- Ta2MoBe2 (P4/mbm): r2SCAN meta-GGA V/N 13.4 A^3/atom
- thiospinel Ti2CuS4 (Fd-3m): r²SCAN+rVV10 V/N 17.6 A^3/atom [measured: volume 17.89 Å³/atom (293 K, diffraction)]
- HgCa3N (Pm-3m): r2SCAN meta-GGA V/N 23.2 A^3/atom
- Ta5C4 (C2/m): r2SCAN meta-GGA V/N 12.1 A^3/atom
- Ag2In2Te3Se (C2): r²SCANh V/N 32.4 A^3/atom
- Rh3Cr2 (I4/mmm): r2SCAN meta-GGA V/N 13.5 A^3/atom
- CsCl-type FeV: r2SCAN meta-GGA V/N 12.6 A^3/atom [measured: volume 12.32 Å³/atom (diffraction)]
- In3SbS2 (Cmc21): r²SCAN+rVV10 V/N 32.8 A^3/atom
- TcCoSb2O6 (C2/c): r²SCAN+U V/N 12.9 A^3/atom
- C54 TiSi2 (Fddd): GGA-PBEsol V/N 13.8 A^3/atom [measured: volume 14.14 Å³/atom (diffraction)]
- NbCu3Te4 (I-42m): r2SCAN meta-GGA V/N 27.0 A^3/atom
- BaAg3Al2 (Cmcm): r2SCAN meta-GGA V/N 22.4 A^3/atom
- Ag3CaBa (Cmcm): GGA-PBEsol V/N 27.3 A^3/atom
- Sn3Co2S3 (R-3): r2SCAN meta-GGA V/N 18.8 A^3/atom
- WLiO3 (R3c): r²SCAN+rVV10 V/N 10.3 A^3/atom
- monoclinic AgO: r2SCAN meta-GGA V/N 13.5 A^3/atom [measured: volume 13.25 Å³/atom (diffraction)]
- Ga3Zr2 (Fdd2): r2SCAN meta-GGA V/N 17.9 A^3/atom [measured: volume 17.85 Å³/atom (diffraction)]
- Sr8P5F (I-4): r²SCAN+rVV10 V/N 27.4 A^3/atom
- MoTeSe (P-3m1): r²SCAN+rVV10 V/N 23.2 A^3/atom
- GaAgO2 (Pna21): r2SCAN meta-GGA V/N 13.7 A^3/atom [measured: volume 13.59 Å³/atom (293 K, diffraction)]
- LiCuAl2Te4 (I-4): r2SCAN meta-GGA V/N 28.5 A^3/atom
- rhombohedral Al4C3: r²SCAN+rVV10 V/N 11.4 A^3/atom [measured: volume 11.42 Å³/atom (diffraction)]
- orthorhombic perovskite CrCaO3: r2SCAN meta-GGA V/N 10.4 A^3/atom
- Ti3CAs (Cmcm): r2SCAN meta-GGA V/N 13.7 A^3/atom